Calculated properties

With GFN1-xTB (tight binding), we obtain for tungsten sulfoselenide (WSeS) in P-6m2, no. 187 a volume of 17.9 Å³/atom.
With SevenNet-l3i5 (machine-learned potential), we obtain for NaLi<sub>2</sub>F<sub>3</sub> in Immm, no. 71 a volume of 10.1 Å³/atom.
Calculations on Pt<sub>2</sub>TaSi in Pmc2<sub>1</sub>, no. 26 (ε_[001] = -0.75%, uniaxial) with DFT-PBE yield a volume of 15.9 Å³/atom.
Calculations on M-YTaO4 in C2/c with DFT-PBE yield a volume of 12.5 Å³/atom. Experimentally, YTaO4 (P2/c) has a volume of 12.21 Å³/atom (diffraction).
With rev-vdW-DF2, we obtain for Sn<sub>7</sub>ZnO<sub>8</sub> in Cm, no. 8 (ε_[100] = +2%, uniaxial) a volume of 17.3 Å³/atom.
With PET-OMAD-S (machine-learned potential), we obtain for ZrTa<sub>3</sub>Nb<sub>4</sub>N<sub>8</sub> in P3m1, no. 156 (biaxial ε<sub>∥</sub> = +0.75%, (0001) plane) a volume of 10.7 Å³/atom.
Calculations on AlBNP in P3m1 (at 5 GPa) with PET-OMat-S (machine-learned potential) yield a volume of 11.3 Å³/atom.
Calculations on TiSnSe<sub>4</sub> in P2/m, no. 10 with PBE+D3(BJ) yield a volume of 23.4 Å³/atom.
Calculations on Ti3Nb2N5 in R-3m (at 6 GPa) with DFT (LDA) yield a volume of 9.4 Å³/atom.
Calculations on BaPbSn<sub>2</sub>O<sub>6</sub> in I4mm, no. 107 with revTPSS yield a volume of 14.0 Å³/atom.
With DFT-PBEsol, we obtain for InGa<sub>2</sub>P<sub>2</sub>Sb in P3m1, no. 156 a volume of 24.5 Å³/atom.
With SevenNet-l3i5 (machine-learned potential), we obtain for BaSnTi<sub>2</sub>O<sub>6</sub> in P4/mmm, no. 123 a volume of 12.8 Å³/atom.
Calculations on Sn2STe in P4/mmm with DFT-PBEsol yield a volume of 28.9 Å³/atom.
With PBE+U, we obtain for Na<sub>2</sub>ZnVF<sub>7</sub> in Imma, no. 74 a volume of 13.5 Å³/atom.
With SevenNet-l3i5+D3(BJ) (machine-learned potential), we obtain for ZrSn3O8 in P2 a volume of 12.3 Å³/atom.
Calculations on Sn3Ge3Si4 in Imm2 with PET-OMAD-S (machine-learned potential) yield a volume of 24.8 Å³/atom.
With DFT-PBEsol, we obtain for HfTiNbN<sub>3</sub> in P3m1, no. 156 (biaxial ε<sub>∥</sub> = -1.6%, (0001) plane) a volume of 10.3 Å³/atom.
Calculations on ordered Mn<sub>3</sub>Sn<sub>0.5</sub>Ge<sub>0.5</sub>C in P4/mmm, no. 123 (biaxial ε<sub>∥</sub> = -1.5%, (001) plane) with DFT-PBEsol yield a volume of 10.7 Å³/atom.
With PBE+D3(BJ), we obtain for ordered Cd<sub>0.5</sub>Hg<sub>0.5</sub>Te in Pmn2<sub>1</sub>, no. 31 a volume of 34.7 Å³/atom.
Calculations on CsCl-type nickel beryllide with DFT-PBEsol yield a volume of 8.6 Å³/atom.
With DFT (LDA), we obtain for GeSi4C7 in P-6 a volume of 13.0 Å³/atom.
Calculations on B2 ScAl in Pm-3m, no. 221 (biaxial ε<sub>∥</sub> = +1.5%, (111) plane) with PET-OMAD-S (machine-learned potential) yield a volume of 19.2 Å³/atom.
Calculations on TaWMo<sub>4</sub>P<sub>6</sub> in Pmm2, no. 25 (biaxial ε<sub>∥</sub> = +1.6%, (010) plane) with DFT-PBEsol yield a volume of 14.7 Å³/atom.
With PET-OMAD-S (machine-learned potential), we obtain for Au2AgPb in P-6m2 (at 0.5 GPa) a volume of 22.3 Å³/atom.